{"formula": "tetragonal lanthanum orthovanadate", "sg": "#141", "measured": "LaVO4 (I41/amd): bulk modulus 93 GPa (nanostructure, high-pressure XRD)", "xc": "MACE-MPA-0 (machine-learned potential)", "bulk modulus [GPa]": 107}
{"formula": "tetragonal In6GaBi", "sg": "#123", "case": "biaxially strained by +3% in the (100) plane", "xc": "LAK", "electronic density of states near the Fermi level (within about 0.2 eV) [states/eV per atom]": 0.419}
{"formula": "CsAlSe3", "sg": "Cc", "xc": "r2SCAN meta-GGA", "hole effective mass (harmonic mean over directions) [m0]": 1.530}
{"formula": "hexagonal SrAg3", "sg": "#194", "xc": "HSE06 hybrid DFT", "calculated bandgap energy [eV]": 0.0}
{"formula": "hexagonal Ta4InSnC2", "sg": "#187", "xc": "HSEsol", "electronic density of states near the Fermi level (within about 0.2 eV) [states/eV per atom]": 0.341, "isotropic shear modulus μ (Hill approximation) [GPa]": 108.3, "E_VRH [GPa]": 275.7, "elastic stiffness constant C11 [GPa]": 332.2, "elastic stiffness constant C12 [GPa]": 107.0, "elastic stiffness constant C13 [GPa]": 154.5}
{"formula": "monoclinic C4H7BrClNS2", "sg": "#9", "xc": "rVV10", "average volume per atom [Å^3/atom]": 13}
{"formula": "orthorhombic CoPd3", "sg": "#65", "xc": "PET-OMat-S (machine-learned potential)", "heat of formation [eV/atom]": 0.0}
{"formula": "tetragonal TaRh3", "sg": "#139", "xc": "r2SCAN meta-GGA", "heat of formation [eV/atom]": -0.6}
{"formula": "tetragonal Ba2AgHg4Sb3", "sg": "#115", "case": "fixed Ba2AgAu4Sb3 cell", "xc": "r2SCAN meta-GGA", "remark": "doubtful", "electronic density of states near the Fermi level (within about 0.2 eV) [states/eV per atom]": 0.379}
{"formula": "C8H6N2S6", "sg": "P21/c", "case": "at 0.5 GPa", "xc": "HSE06+D3(BJ)", "calculated E_g^dir [eV]": 1.297, "hole effective mass (harmonic mean over directions) [m0]": 0.973}
{"formula": "hexagonal Ti2ZrRuN4", "sg": "#187", "case": "at a pressure of 6 GPa", "xc": "HSE06 hybrid DFT", "electronic density of states near the Fermi level (within about 0.2 eV) [states/eV per atom]": 0.573}
{"formula": "Ni2Cu3", "sg": "Immm", "xc": "EAM (force field)", "lowest q = 0 optical phonon frequency ν_opt (minus sign if imaginary) [cm^-1]": 101.1}